According to GGA-PBE, the (11-20) surface of Pb2SSe (space group #166) (6.4 Å slab) has a computed electronic band gap of 0.0 eV. Experimentally, bulk PbS0.5Se0.5 (alloy, Fm-3m) has a band gap of 0.33 eV (300 K).
According to GGA-PBEsol, a thin (10-11)-oriented layer of titanium(II) oxide (TiO) (thickness ~7 Å, Se replacing the outermost O atoms) has a DOS within ~0.2 eV of EF of 0.702 states/eV per atom.
At the r²SCAN level, YInAlGaO6 (space group #146) shows an E_f of -2.7 eV/atom.
According to LDA, the (001) surface of alpha-cristobalite SiO2 (space group P43212) (12.0 Å film) has a mean nearest-neighbour (NN) spacing of 1.593 Å, a vertical distance between the film's topmost and bottommost nuclei of 10.87 Å and a shortest interatomic distance d_min of 1.519 Å.